When La3YAl8 (space group P3m1) is calculated with PET-OMat-S (machine-learned potential), the lowest optical phonon at the zone centre (negative if imaginary) is 87.86 cm⁻¹. When Ga2BN2Sb (space group Cm) is calculated with PBEsol, the mean distance from the B site to its 3 nearest neighbours is 1.552 Å. When monoclinic BiSb3S4Se2 (space group Cm) is calculated with r²SCAN+D3(BJ), the hole mass (harmonic mean over directions) is 0.764 m_e and the highest zone-centre vibration of the computed cell is 278.7 cm⁻¹. We ran rVV10 on monoclinic Bi2Sb2SeSTe4 (space group P2/m) (remark: without LO-TO splitting) and found that its highest zone-center phonon frequency is 167 cm-1. We ran WC on tetragonal BaTiN2 (space group P4/nmm) (remark: without LO-TO splitting) and found that its highest zone-center phonon frequency is 784 cm-1. We ran rVV10 on ZrHfSe2Te2 (space group P2/m) and found that its density is 6.545 g/cm³, its mean distance to the nearest neighbour is 2.781 Å, its lattice constant a is 6.583 Å, its lattice constant b is 3.903 Å, its lattice constant c is 6.751 Å and its β of the conventional cell is 92.84 °. We ran HISS on tetragonal Ca2Na2SeTeF2 (space group P4mm) and found that its elastic constant C13 is 30.34 GPa, its elastic constant C33 is 76.78 GPa, its elastic constant C44 is 11.30 GPa, its Poisson's ratio (Hill average) is 0.329, its longitudinal speed of sound in a polycrystal is 4.305 km/s and its transverse speed of sound in a polycrystal is 2.174 km/s. We ran PET-MAD-S 1.6 (machine-learned potential) on rhombohedral BaPbF6 (space group R-3) and found that its shear modulus (Hill average) is 23.15 GPa, its Young's modulus (Hill average) is 58.68 GPa, its elastic constant C11 is 79.36 GPa, its elastic constant C12 is 23.62 GPa, its elastic constant C13 is 15.35 GPa and its elastic constant C33 is 113.1 GPa. When α-O (at 1.5 GPa) is calculated with PBEsol+D3(BJ), the net magnetic moment is 1.00 μB/atom. We ran PET-OMat-S (machine-learned potential) on Cd3ZnTe4 (space group P3m1) and found that its bulk modulus is 36 GPa. We ran PBEsol on chalcopyrite AgTlSe2 and found that its volume is 28.4 Å³/atom. In experiments on AgTlSe2 (P-31m), the volume is 28.01 Å³/atom (diffraction). We ran HSE06 on cubic Ti3Si (space group Pm-3n) (remark: without LO-TO splitting) and found that its highest zone-center phonon frequency is 371 cm-1. When Mo2Ru (space group I4/mmm) is calculated with HSE06, the lowest optical phonon at the zone centre (negative if imaginary) is -64.12 cm⁻¹. When tetragonal Rh4Ni (space group I4/m) (at 5 GPa) is calculated with MACE-MPA-0 (machine-learned potential) (remark: without LO-TO splitting), the highest zone-center phonon frequency is 209 cm-1. We ran rVV10 on FeTaCSe2 (space group P3m1) (remark: without LO-TO splitting) and found that its highest zone-center phonon frequency is 591 cm-1. When Rb2NaLiSe2 (space group P-4m2) is calculated with PBEsol, the computed smallest direct gap is 2.213 eV.